Simulation summary

HSE predicts that SiSn in R-3m (+1% uniaxial strain along [0001], other dimensions held) has a density of states N(E) averaged over approximately E_F ± 0.2 eV of 0.117 states/eV per atom.
HLE17 gives TaPtTl in F-43m a harmonic average of the effective mass of holes over crystal directions of 0.127 m₀.
HSE06+D3 predicts that S in Cmcm (under an applied pressure of 6 GPa) has a mean atomic volume of 19.4 Å³/atom. Measurements on S (Fddd) at ambient pressure find a volume of 25.52 Å³/atom (diffraction).
GGA-PBEsol predicts that SrLaAgIn in F-43m has a mean atomic volume of 29.1 Å³/atom.
r²SCAN gives ScPd5S in P4/mmm a ΔH_f of -0.65 eV/atom.
r²SCAN+D3(BJ) predicts that gray Se ((11-20) biaxial strain, ε_∥ = +1.6%, ε_⊥ = 0) has a strain energy per atom of 2.919 meV atom⁻¹ and a mean biaxial stress (tension positive) of 1.131 GPa.
r²SCAN+rVV10 predicts that WO3 in P-42_1m ((100) biaxial strain, ε_∥ = -2.25%, ε_⊥ = 0) has a mean biaxial stress (tension positive) of 1.937 GPa.
GGA-PBEsol predicts that Cs4H4S2TeSe in Cm has a ΔH_f of -0.71 eV/atom.
GFN1-xTB (tight binding) gives B7N2P4As in R3m a mean atomic volume of 10.5 Å³/atom.
GGA-PBEsol gives MgS in F-43m a highest Γ-point phonon frequency of the simulation cell of 342.5 cm^-1.
LDA gives CsSiTe3 in P-1 (remark: doubtful: it relaxed to a cell whose proportions differ from the given one's by over 8%) a harmonic average of the effective mass of holes over crystal directions of 0.456 m₀.
r²SCAN gives Sr4N2HI in R-3m a ΔH_f of -1.06 eV/atom.